[DFT (PBEsol)] orthorhombic Si2N2O in Cmc21: V/N = 12.1 Å^3/atom; vs lab value: volume = 11.82 Å³/atom (diffraction)